Computed values

Calculations on MgTeO4 in P21/c with HSE06 yield an atomic volume of 11.1 Å³/atom. In experiments on ZnTe (P63mc), the volume is 27.59 Å³/atom (diffraction). With r2SCAN+rVV10, we obtain for wurtzite zinc telluride an atomic volume of 28.1 Å³/atom. Calculations on InBiS₃ in Pnma with r2SCAN+rVV10 yield an atomic volume of 23.8 Å³/atom. Calculations on Sn₂ZnCdCu₄S₈ in P4̄2m with r2SCAN+rVV10 yield an atomic volume of 20.2 Å³/atom. With r2SCAN, we obtain for Er2PdAl3 in R-3m an atomic volume of 19.0 Å³/atom. With r2SCAN, we obtain for Ca₁₆Al₂₄Cr₃O₆₄S in I4̄ an atomic volume of 14.8 Å³/atom. With r2SCAN, we obtain for V₂GdO₄ in I4₁/amd an atomic volume of 11.4 Å³/atom. With r2SCAN+rVV10, we obtain for Ba5As2O2 in Ima2 an atomic volume of 31.8 Å³/atom.